Computed values

CuGaO2 in R3m was studied in GGA-PBEsol, where its lattice parameter a equals 3.247 Å, its unit cell dimension c equals 15.60 Å, its ρ_calc equals 5.779 g/cm3, its ⟨dNN⟩ equals 1.900 Å, its smallest first-neighbour distance of copper equals 1.953 Å and its longest Cu bond length in the first coordination shell equals 1.953 Å. As measured, CuGaO2 (R-3m) has a density of 6.034 g/cm³ (X-ray).
Within GGA-PBE, TiCoCu2 in Pmmm (-0.75% strain applied along the [100] axis) is found to have a lattice parameter a of 2.573 Å, a b of 3.957 Å, a unit cell dimension c of 4.900 Å, a ρ_calc of 7.785 g/cm3, a ⟨dNN⟩ of 2.404 Å and a smallest first-neighbour distance of cobalt of 2.450 Å.
Within r²SCAN, TiSiC2 in P3m1 is found to have a bulk modulus B of 192 GPa.
Within GGA-PBEsol, CdZn4S5 in P3m1 is found to have a CBM effective mass of 0.18 m_e.
BaPbRu2O6 in I-42m was studied in GGA-PBEsol, where its formation enthalpy equals -1.4 eV per atom.
Within GGA-PBEsol, SnCSi2O8 in P3m1 is found to have a lattice parameter a of 5.279 Å, a unit cell dimension c of 8.689 Å, a ρ_calc of 2.493 g/cm3, a ⟨dNN⟩ of 1.533 Å, a smallest first-neighbour distance of oxygen of 1.368 Å and a longest O bond length in the first coordination shell of 1.614 Å.
TaMoS2Te2 in P-6m2 (-1.6% uniaxial strain along [0001]) was studied in DFT-LDA, where its near-Fermi-level density of states (DOS, window half-width ≈ 0.2 eV) equals 0.661 states/eV per atom, its energy relative to the unstrained structure equals 1.402 meV atom⁻¹ and its uniaxial stress (+ tensile, − compressive) equals -1.066 GPa.
B4N2AsP in P1 (+1% strain applied along the [001] axis) was studied in GGA-PBEsol, where its near-Fermi-level density of states (DOS, window half-width ≈ 0.2 eV) equals 0.147 states/eV per atom, its energy relative to the unstrained structure equals 0.692 meV atom⁻¹ and its uniaxial stress (+ tensile, − compressive) equals 1.990 GPa.
TlSe-type TlInS2 was studied in GGA-PBEsol, where its lowest zone-center optical phonon frequency (negative if imaginary) equals 13.05 cm⁻¹.
Within GGA-PBE, cubic CoSe2 in Pa-3 (+1% uniaxial strain along [111]) is found to have a near-Fermi-level density of states (DOS, window half-width ≈ 0.4 eV) of 0.722 states/eV per atom, an energy relative to the unstrained structure of 0.782 meV atom⁻¹ and a uniaxial stress (+ tensile, − compressive) of 1.450 GPa.
tetragonal TlSe in I4/mcm was studied in GGA-PBE, where its second-order elastic constant C33 equals 57.84 GPa, its second-order elastic constant C44 equals 6.16 GPa, its ν_VRH equals 0.314, its longitudinal acoustic velocity (polycrystalline average) equals 2.072 km s⁻¹, its shear sound speed (polycrystalline) equals 1.079 km s⁻¹ and its Debye temperature derived from elastic moduli equals 115.1 K. In experiments on it, the Debye temperature is 180 K (tetragonal).
BaNCSCl in P21/m (+3% axial strain along [010] at fixed cross-section) was studied in HSE06@PBE, where its calculated energy gap equals 5.4 eV.
Within DFT-LDA, PbCdTe2 in R-3m (biaxially strained by +1.5% in the (0001) plane) is found to have an energy relative to the unstrained structure of 2.758 meV atom⁻¹ and an average in-plane normal stress (+ tensile, − compressive) of 1.034 GPa.
Within GGA-PBEsol, C54 TiSi2 in Fddd (+1.2% biaxial strain in the (001) plane) is found to have a lattice parameter a of 4.819 Å, a b of 8.280 Å, a unit cell dimension c of 8.474 Å, a ρ_calc of 4.087 g/cm3, a ⟨dNN⟩ of 2.527 Å and a smallest first-neighbour distance of titanium of 2.539 Å. Experimentally, TiSi2 (Fddd) has a = 4.8, b = 8.268, c = 8.552 Å (diffraction, on the paper's own axes). Experimentally, unstrained TiSi2 (Fddd) has a density of 4.043 g/cm³.
α-Zr in P63/mmc was studied in GGA-PBEsol, where its lowest zone-center optical phonon frequency (negative if imaginary) equals 66.58 cm⁻¹.
Within WC, Mg2ZnPd in Fm-3m is found to have a formation enthalpy of -0.4 eV per atom.
Within GGA-PBEsol, a sheet of TlGaS2 (-1% biaxial strain in its plane) (remark: doubtful) is found to have an E_vac − E_CBM of 5.2 eV.
Pb2BiPO6 in P4/mmm was studied in DFT-LDA, where its calculated energy gap equals 0.0 eV.
Within GGA-PBE, YInN2 in P4/mmm (+2% strain applied along the [110] axis) is found to have a lattice parameter a of 3.431 Å, a unit cell dimension c of 4.790 Å, a ρ_calc of 6.828 g/cm3, a ⟨dNN⟩ of 2.395 Å, a smallest first-neighbour distance of yttrium of 2.395 Å and a longest Y bond length in the first coordination shell of 2.456 Å.
V2SbTe in P-6m2 was studied in GGA-PBEsol (remark: not the ground state), where its formation enthalpy equals -0.1 eV per atom.
MgAl4SnN6 in Cm was studied in PBE0@PBE, where its calculated minimum direct band gap equals 4.380 eV.
PbPd3Se4 in Pmmm (fixed PbPd3S4 cell) was studied in DFT-LDA, where its calculated energy gap equals 0.0 eV.
MoCoNiSi3 in R3m (-0.8% biaxial strain in the (0001) plane) was studied in GGA-PBEsol, where its lattice parameter a equals 3.748 Å, its unit cell dimension c equals 19.68 Å, its ρ_calc equals 6.199 g/cm3, its ⟨dNN⟩ equals 2.320 Å, its smallest first-neighbour distance of nickel equals 2.303 Å and its longest Ni bond length in the first coordination shell equals 2.547 Å.
Within PET-MAD-S 1.6 (machine-learned potential), a sheet of HfTaSSe3 (ε_biax = -0.8% in plane) is found to have an energy relative to the unstrained structure of 1.406 meV atom⁻¹ and a mean in-plane 2D stress (positive = tensile) of -0.754 N/m.